Calculated properties

Formula, Symmetry, System, Functional, Remark, Highest phonon wavenumber at q = 0 (without LO–TO splitting) [cm^-1], measured
Ni-Cu-Sn compound NiCu2Sn4, C2/m, -, GGA-PBEsol, without LO-TO splitting, 233, -
tin carbide Sn2C, Fm-3m, -, HSE, without LO-TO splitting, 122, -
HP1-silicon disulfide, P21/c, +2.4% [010] uniaxial strain, HSE06+D3, without LO-TO splitting, 615, "unstrained SiS2 (bulk chain structure of edge-sharing tetrahedra, Ibam): highest zone-centre phonon 630 cm⁻¹ (Raman)"
hexagonal zirconium monoxide, -, "[0001], [1-100] shear strain component = +3.6%", PET-OMat-S (machine-learned potential), without LO-TO splitting, 542, -
In6NP4As, P3m1, at a pressure of 2 GPa, GGA-PBEsol, without LO-TO splitting, 497, -
TiWSSe3, P3m1, -, rVV10, without LO-TO splitting, 361, -
Nb-In-Ga compound Nb4InGa, C2/m, -, GGA-PBEsol, without LO-TO splitting, 224, -
RbAu2PSe4, I222, at a pressure of 1.5 GPa, HSE, without LO-TO splitting, 446, -
Co-Cu-Ga compound CoCuGa2, I-4m2, -, GGA-PBEsol, without LO-TO splitting, 238, -
In5P3As2, Imm2, -, r²SCAN, without LO-TO splitting, 327, -
ZrSn2S4Se2, P3m1, "ε = +3% along [11-20], all other strain components zero", MACE-MPA-0+D3(BJ) (machine-learned potential), without LO-TO splitting, 324, -
hafnium zirconium tin sulfide HfZrSn2S8, I-4m2, -, MACE-MPA-0 (machine-learned potential), without LO-TO splitting, 416, -
anatase hafnium oxide, -, at a pressure of 3 GPa, PET-OMAD-S (machine-learned potential), without LO-TO splitting, 655, "HfO2 (monoclinic, P21/c) at ambient pressure: highest zone-centre phonon 774 cm⁻¹ (highest Raman-active mode, Raman spectroscopy)"
GaAlN2, Pmmn, -, r²SCAN, without LO-TO splitting, 707, -
CsLiTeCl6, P312, at a pressure of 8 GPa, r²SCAN+D4, without LO-TO splitting, 386, -
CaLiYIn, F-43m, on the lattice of CaLiScIn, HSE12s+SOC, without LO-TO splitting, 293, -